First-principles data

| compound | space group | functional | remark | result | measured |
|---|---|---|---|---|---|
| higher manganese silicide Mn₁₅Si₂₆ | - | optB88-vdW | - | a 5.506 Å; c-axis length 65.365 Å | a = 5.525 Å (298 K) |
| blue vitriol (CuSO₄·5H₂O) | - | HSE06+D3 | - | a 5.935 Å; lattice parameter b 6.005 Å; c-axis length 10.710 Å; unit cell angle ∠(b, c) 77.37 degrees; β 82.54 degrees; lattice angle γ 72.74 degrees | a = 5.968, b = 6.096, c = 10.637 Å (single crystal, 100 K, single-crystal X-ray diffraction, on the paper's own axes) |
| CaTa4O11 | P6322 | r2SCAN0 | - | a 6.187 Å; c-axis length 12.228 Å | a = 6.23, c = 12.22 Å (calciotantite) |
| Cs₃As | P6₃cm | r2SCAN+D4 | - | computed E_g 0.3 eV | - |
| Eu₉MgB₂₀O₄₁S₂ | P6₃/m | r2SCAN+D4 | - | a 8.249 Å; c-axis length 24.958 Å | - |
| CeCu₂Si₂ | I4/mmm | r2SCAN+D3 | in its own antiferromagnetic order | net spin moment 0.0 μB per atom | - |
| tetragonal BaTiO3 | P4mm | LAK | - | atomic volume 13 Å³/atom | volume = 12.86 Å³/atom (diffraction) |
| cubic Mg₂Si | - | r2SCANh | - | Γ-point TO mode frequency 286 cm⁻¹ | zone-centre TO phonon = 278 cm⁻¹ (infrared absorption maximum) |
| Ba2ZnWO6 | Fm-3m | GGA-PBE | of the electrons alone, at long wavelengths | refractive index 2.22; optical birefringence 0.000 | - |
| K₂Au₂SnS₄ | P1̄ | r2SCANh | - | a 7.372 Å; lattice parameter b 8.255 Å; c-axis length 9.208 Å; unit cell angle ∠(b, c) 72.11 degrees; β 82.44 degrees; lattice angle γ 68.62 degrees | - |
| TaCl₅ | C2/m | revPBE | it relaxed far from the starting structure | atomic volume 52 Å³/atom | volume = 26.38 Å³/atom (193 K, diffraction) |
| K2CuIn3Se6 | C2/c | BLYP | it relaxed far from the starting structure | enthalpy of formation -0.8 eV per atom | - |
| WCl₄ | C2/m | AM05 | - | net spin moment 0.0 μB per atom | - |
| rhombohedral AgTaO₃ | R3c | revTPSS | - | enthalpy of formation -2.0 eV per atom | - |
| LaAl | Cmcm | PET-OMat (a learned potential that was trained on PBE), at its own relaxed structure and not DFT's | - | atomic volume 27 Å³/atom | - |
| ZnTe | F4̄3m | GGA-PBE | - | a 6.191 Å | a = 6.104 Å (300 K) |